Computed values

Formula, Symmetry, experiment, Method, Remark, Computed electronic band gap [eV]
Rb3O2F2, #71, -, r2SCAN, -, 1.0
KRhU2S4, Cmcm, -, HSE06, -, 0.0
LaAlMoO6, P312, -, HSE06, -, 3.7
TlGeVBr6, #149, -, HSE06, -, 1.5
SnTmLi, #186, -, HSE06, 4f levels left out, 0.0
NiCu2Au2, C2/m, -, HSE06, -, 0.0
WSe2, #186, WSe2 (2H): band gap 1.2 eV (bulk), HSE06, -, 1.6
wolframite-type WZnO4, -, -, GW (G0W0@r2SCAN), -, 4.6
Rh3Co13, #187, -, r2SCAN, -, 0.0
ThCr2Si2-type Co2LaSi2, -, -, r2SCAN, -, 0.0
Ba4Mn3HfO12, R-3m, -, HSE06, -, 3.9
PaSm2Rb2Te6, #12, -, HSE06, 4f levels left out, 2.0
Ba2CmReO6, #225, -, HSE06, -, 0.5
TiTl2Cl6, #225, -, HSE06, -, 3.0
NbBiSr2O6, #201, -, HSE06, -, 3.2
Pu2AcRb3O9, #5, -, r2SCAN+U, -, 1.4
Y2GeAt2, R-3m, -, HSE06, -, 0.6
Pr6N3S4Br, Pnma, -, HSE06, 4f levels left out, 2.1
Na2CrSiO7C, #11, -, HSE06, -, 2.4
TiZr2S4, #12, -, HSE06, -, 0.0
Ti5La4Ca2O18, #166, -, HSE06, -, 3.9
SnTi4Te8, #216, -, HSE06, -, 0.1
CuSr2O3, #71, "optical gap 1.5 eV (roughly, the absorption edge, at an unstated temperature)", HSE06, -, 3.1
BaAs2S4, #14, -, HSE06, -, 2.2